First-principles data

Cl2 Pb1 Si1 Sr2 [C2/c, No. 15]; PET-MAD-S 1.6 (machine-learned potential); volume per atom 31 Å^3/atom
Ga1 In1 O3 [Cmc2_1, No. 36], -0.75% uniaxial deformation along [100]; rVV10; volume per atom 13 Å^3/atom; vs experiment: unstrained Ga1 In1 O3 (P63/mmc): volume 11.42 Å³/atom (diffraction)
Zn6Se2TeS3 [P1]; DFT (PBEsol); volume per atom 22 Å^3/atom
BaPdAlIn [R3m]; DFT (PBEsol); volume per atom 26 Å^3/atom
Co1 Ir1 Nb1 Ru1 [Pmmm, No. 47], (001) plane strained biaxially by +0.8%; rMS-RPBEl; volume per atom 14 Å^3/atom
Hf1 N1 W2 [Cmmm, No. 65]; DFT (PBEsol); volume per atom 14 Å^3/atom
Al3 In2 P5 [I-4m2, No. 119], pressure: 3 GPa; PET-OMat-S (machine-learned potential); volume per atom 22 Å^3/atom
AgNiZn2 [P4/mmm]; DFT (PBEsol); volume per atom 13 Å^3/atom
MgIn2Se4 [I-42m]; PET-MAD-S 1.6 (machine-learned potential); volume per atom 29 Å^3/atom
α-W2C [P-3m1]; MACE-MPA-0 (machine-learned potential); volume per atom 13 Å^3/atom
Mo1 S3 Se1 Ti1 [P3m1, No. 156]; rVV10; volume per atom 20 Å^3/atom
Mg4Bi2O [I4/mmm]; vdW-DF3-opt1; volume per atom 20 Å^3/atom